{"formula": "CuIr", "sg": "No. 187", "xc": "PET-MAD-S 1.6 (machine-learned potential)", "V/N [A^3/atom]": 13.2}
{"formula": "alpha-La", "xc": "revTPSS", "V/N [A^3/atom]": 35.5, "experiment": "volume = 37.42 Å³/atom (diffraction)"}
{"formula": "Ba3BPO7", "sg": "P63mc", "case": "+1.5% uniaxial strain along [0001]", "xc": "DFT-r2SCAN", "V/N [A^3/atom]": 16.3}
{"formula": "FeCoPtNi", "sg": "Pmmm", "case": "-1.5% uniaxial strain along [010]", "xc": "DFT-PBEsol", "V/N [A^3/atom]": 12.0}
{"formula": "α-Hf", "xc": "PET-MAD-S 1.6 (machine-learned potential)", "V/N [A^3/atom]": 22.5, "experiment": "volume = 22.38 Å³/atom (diffraction)"}
{"formula": "La2O7TiZr", "sg": "No. 36", "case": "+2% uniaxial deformation along [100]", "xc": "MACE-MPA-0 (machine-learned potential)", "V/N [A^3/atom]": 14.1}
{"formula": "CeN", "sg": "No. 225", "xc": "MACE-MPA-0 (machine-learned potential)", "V/N [A^3/atom]": 16.1, "experiment": "volume = 15.73 Å³/atom (diffraction)"}
{"formula": "As2Ga2InP", "sg": "No. 156", "xc": "GFN1-xTB (tight binding)", "V/N [A^3/atom]": 24.0}